DFT results

AuCrO2 (P63/mmc) by LDA+U (remark: not the ground state) => volume 12 Å³/atom
intermetallic SrMgPdZn (R3m, rhombohedral) by WC => volume 24 Å³/atom
Zr3Ti3Te4 (zirconium titanium telluride) (Amm2, orthorhombic), uniaxial strain ∥ [100]: +1% by HSE06+D3(BJ) => volume 22 Å³/atom
Y6C3Se2S (C2/m, monoclinic), under 4.5 GPa pressure by MACE-MPA-0 (machine-learned potential) => volume 19 Å³/atom
chalcopyrite-type zinc tin phosphide, ε_biax = -1% in the (001) plane by PBEsol => volume 22 Å³/atom
Y6P3TeS2 (C2/m, monoclinic) by PBEsol => volume 23 Å³/atom
SrPdSb (strontium palladium antimonide) (P-6m2, hexagonal), uniaxial strain ∥ [1-100]: +2% by r²SCAN => volume 27 Å³/atom
PtPdNi2Si2 (platinum palladium nickel silicide) (P4mm, tetragonal), uniaxial strain ∥ [001]: +0.8% by HSE06 => volume 13 Å³/atom
MgZn3SeTe3 (R3m, rhombohedral) by r²SCAN => volume 28 Å³/atom
Mg2SnGeO6 (R3) by LDA => volume 10 Å³/atom
Ca2Al2Se5 (calcium aluminum selenide) (P-3m1, trigonal), ε_biax = +1% in the (0001) plane by rVV10 => volume 27 Å³/atom
intermetallic TiCoPtGa (I-4m2, tetragonal), under 4 GPa pressure by MACE-MPA-0 (machine-learned potential) => volume 14 Å³/atom
Ba2CaMoO6 (barium calcium molybdenum oxide) (C2/m, monoclinic) by HSE06 => volume 15 Å³/atom; vs expt.: Ba2CaMoO6 (Fm-3m): volume 14.71 Å³/atom (diffraction)
InGa2AlN2As2 (Pm), at 2 GPa by PET-OMat-S (machine-learned potential) => volume 18 Å³/atom
intermetallic Mo2CuGa (Pmmm, orthorhombic) by optPBE-vdW => volume 15 Å³/atom
SnGeSeTe (P21/m, monoclinic), uniaxial strain ∥ [010]: +2% by optB88-vdW => volume 29 Å³/atom